r²SCAN+rVV10 gives the band of the symmetric C-H stretch of CH3 bonded to Si (3 modes per cell) at the reacting site after the step O-H* + SiMe3(NMe2) → O-SiMe3* + HNMe2 on hydroxylated monoclinic ZrO2(-111) slab carrying 4.5 bridging OH groups per square nanometer (1.3 nm² cell) (remark: such values missed their lab check in r2SCAN+rVV10; the product may have lower forms) an ω_harm (intensity-weighted mean) of 3000 cm⁻¹, a 0→1 transition wavenumber (Morse oscillator estimate) of 2872 cm⁻¹ and a harmonic freq. (deuterated, H → D) of 2156 cm⁻¹. vdW-DF2 gives HfCp2Cl2 adsorbed on Co(0001), with a full layer of H in fcc hollows (coverage 1.19 per nm², intact) (remark: not checked against measurements) an adsorption energy (negative if bound) of -0.64 eV. RPBE on rescaled PBEsol geometries gives the type A step (close-packed edge, {100}-type riser) between (111) terraces of nickel disilicide (fluorite structure, unreconstructed, terrace ending in a whole Si-Ni-Si layer, one layer high, from the vicinal (223) surface with terraces 15.4 Å wide, lowest-energy edge termination in PBEsol at midway chemical potentials, whose least coordinated atom is Si with 5 neighbours, stoichiometric) (remark: such dipoles came out smaller than the few measured ones) a dipole moment per step-edge period μ_step (positive for a work function decrease) of -0.248 D. HSE06 gives a substitutional Tl dopant in diamond cubic elemental silicon in Fd-3m (charge 0, spin 1/2, about C3v symmetry, nucleus: Si with 4 Si at 2.33 to 2.36 Å, 2.33 Å from the atom with the most spin, mean of 3 alike) (remark: probably depends on the cell's size; the isotropic part lacks core polarization) a ²⁹Si a_iso of 4.71 MHz and a b(²⁹Si) (A∥ = a + 2b) of -2.66 MHz. Measurements on Rh (Fm-3m) find a volume of 13.75 Å³/atom (diffraction). r²SCAN predicts that elemental rhodium in Fm-3m has a volume per atom of 13.8 A^3/atom. optB88-vdW//rev-vdW-DF2 gives the reaction Mo((CH3)3CN)2N* → Mo((CH3)3CN)N* + (CH3)3CN* on Mo/N-terminated β-Mo2N(001) (remark: this method puts whole depositions too far uphill; the program warned about an electronic state) a ΔrE for separately adsorbed species of 0.20 eV. B3LYP-D4/C-PCM gives the third intermediate in the aqueous cleavage of the Ge-O bond of GeCl(OH)2-OGeH3 (a cluster model of GeO2) by water (3 further explicit waters, in pure water, associative path; at this point: adduct) a Ge–O distance to the leaving group of 1.924 angstrom. rev-vdW-DF2 predicts that CH3I on Al/Ir-terminated IrAl(110) has a ΔZPE of adsorption of 0.02 eV, a q_Bader(ads) of 0.19 e, an adsorption-induced work function change at a coverage of one adsorbate per 1.02 nm² of -0.90 eV and a wavenumber of the stiffest harmonic adsorbate mode of 3098 cm⁻¹.